Relaxed structures from a DFT study of Fe on Ba's site in BaTiO3 (P4mm)

They can include metastable forms and reference structures, such as a clean host or a free molecule. Learned potentials proposed many of the starting structures, and made any amorphous part.

A periodic cell (Ba11FeO36Ti12, charge +1, net moment 5 μB), relaxed in DD-RSH-CAM:
60
Lattice="-3.972 -7.944 -4.1134 3.972 -7.944 4.1134 -7.944 3.972 4.1134" pbc="T T T"
Ti -5.876 -6.04 -2.199
O -1.956 -11.951 -1.99
O -3.95 -9.95 -1.971
O -5.972 -7.925 -1.969
O -1.955 -7.944 -1.976
O -7.984 -5.934 -1.986
O -3.961 -5.929 -1.977
O -1.957 -3.926 -2.003
Ba -3.978 -7.944 -0.042
Ba -7.964 -3.987 -0.041
Ba -3.989 -3.982 -0.03
O -1.982 -5.97 0.139
O -1.997 -1.993 0.131
O -2.003 -13.883 0.168
O -5.968 -9.94 0.217
O -1.993 -9.924 0.172
O -9.921 -5.981 0.16
O -5.962 -5.973 0.165
O -5.964 -1.97 0.15
Ti -1.992 -9.971 1.947
Ti -2.046 -5.991 1.92
Ti -10.032 -5.895 1.908
Ti -6.043 -5.943 1.941
Ti -9.974 -2.065 1.914
Ti -6.006 -2.003 1.926
Ti -1.985 -1.966 1.88
Ti -5.9 -9.862 1.986
O -1.967 -11.866 2.125
O -3.996 -9.952 2.135
O 0.032 -9.893 2.11
O -5.983 -7.973 2.138
O -1.983 -7.927 2.126
O -7.899 -5.953 2.118
O -3.933 -5.961 2.105
O 0.053 -5.991 2.117
O -5.944 -3.966 2.096
O -1.964 -3.963 2.099
O -7.915 -1.99 2.113
O -3.949 -1.969 2.096
O -5.99 0.029 2.123
O 2.147 -7.936 2.247
O -6.113 -11.918 2.264
O -7.931 -10.087 2.262
Ba -3.958 -3.957 3.901
Ba -7.97 -7.969 4.072
Ba -3.965 -7.923 4.083
Ba 0.025 -7.95 4.073
Ba -7.949 -3.973 4.079
Ba -0.015 -3.975 4.076
Ba -7.976 0.014 4.075
Ba -3.98 -0.017 4.076
O -5.932 -9.911 4.28
O -5.936 -5.935 4.28
O -1.993 -5.936 4.302
O -5.932 -2.001 4.283
Ti -6.022 -6.036 6.067
Ti -1.903 -6.026 6.083
Ti -6.037 -1.91 6.069
O -3.976 -5.803 6.357
Fe -3.98 -3.979 6.998
